{"formula": "FeCo₃Ni₃", "sg": "P6₃/m, No. 176", "xc": "DFT (r2SCAN)", "remark": "without LO-TO splitting", "top optical phonon [cm⁻¹]": 296}
{"formula": "NiInGaTe₄", "sg": "I-4, No. 82", "xc": "MACE-MPA-0 (machine-learned potential)", "remark": "without LO-TO splitting", "top optical phonon [cm⁻¹]": 211}
{"formula": "Ca₂IrPdZn", "sg": "Imm2, No. 44", "xc": "PET-OMat-S (machine-learned potential)", "remark": "without LO-TO splitting", "top optical phonon [cm⁻¹]": 216}
{"formula": "Ag₄NpO₅", "sg": "I4/m, No. 87", "xc": "DFT (r2SCAN)", "remark": "without LO-TO splitting", "top optical phonon [cm⁻¹]": 603}
{"formula": "Co₂Pt₃Ni₂", "sg": "I4mm, No. 107", "xc": "SevenNet-0 (machine-learned potential)", "remark": "without LO-TO splitting", "top optical phonon [cm⁻¹]": 238}
{"formula": "Hg2Mg3Se3Te2", "sg": "Cm", "xc": "MACE-MPA-0 (machine-learned potential)", "remark": "without LO-TO splitting", "top optical phonon [cm⁻¹]": 269}
{"formula": "ε-iron monosilicide", "sg": "P2₁3, No. 198", "case": "at a pressure of 4 GPa", "measured": "FeSi (cubic B20, P213) at ambient pressure: highest zone-centre phonon 454 cm⁻¹ (single crystal, 4 K, far-infrared reflectivity)", "xc": "DFT (r2SCAN)", "remark": "without LO-TO splitting", "top optical phonon [cm⁻¹]": 501}
{"formula": "Y₃Tl", "sg": "Pm-3m, No. 221", "case": "(111)-plane biaxial strain: +0.75%", "xc": "DFT (LDA)", "remark": "without LO-TO splitting", "top optical phonon [cm⁻¹]": 178}
{"formula": "Hg2GaAlCl4", "sg": "Cm", "xc": "DFT (r2SCAN)", "remark": "without LO-TO splitting", "top optical phonon [cm⁻¹]": 498}
{"formula": "iron palladium", "sg": "R-3m, No. 166", "xc": "MACE-MPA-0 (machine-learned potential)", "remark": "without LO-TO splitting", "top optical phonon [cm⁻¹]": 225}
{"formula": "Ta₂Pt₃", "sg": "Cmcm, No. 63", "xc": "PET-MAD-S 1.6 (machine-learned potential)", "remark": "without LO-TO splitting", "top optical phonon [cm⁻¹]": 175}
{"formula": "Al₃TeSe₂", "sg": "C2/m, No. 12", "xc": "PET-OMat-S+D3(BJ) (machine-learned potential)", "remark": "without LO-TO splitting", "top optical phonon [cm⁻¹]": 453}